First-principles data

monoclinic Bi1 Sc1 Se3 in P2_1/m / r2SCANh / computed energy gap: 1.68 eV
monoclinic Mn1 Zn8 in C2/m / r2SCAN / computed energy gap: 0.00 eV
tetragonal Cr1 Rh1 Ti2 in P4/mmm, non-spin-polarized / r2SCAN / computed energy gap: 0.00 eV
rhombohedral Ag2 O6 Te1 Ti1 in R3 / HSE06 / computed energy gap: 2.45 eV
orthorhombic ruthenium tetracarbonyl (RuC4O4) in Ibam / DD-RSH-CAM with spin-orbit coupling / computed energy gap: 4.31 eV
monoclinic Au1 C8 V15 in Cm / r2SCAN / computed energy gap: 0.00 eV
CuMg2InSe4 in Cm / r2SCAN+rVV10 / computed energy gap: 0.25 eV
triclinic Cd3Pt(H2PO3)8·4H2O in P1 / HSE06 / computed energy gap: 3.30 eV
monoclinic Bi1 Ca2 K3 O6 in C2/m / HSE06 / computed energy gap: 3.34 eV
CaGa2S4 in Cccm / HSE06 / computed energy gap: 3.78 eV [measured: CaGa2S4 (orthorhombic, Fddd): band gap = 4.2 eV]
triclinic Al8C32PN15H32Br24 in P1 / r2SCAN+D4 / computed energy gap: 2.48 eV
B1 potassium fluoride / DD-r2SCANH / computed energy gap: 12.27 eV [measured: optical gap = 9.8 eV (lowest absorption peak)]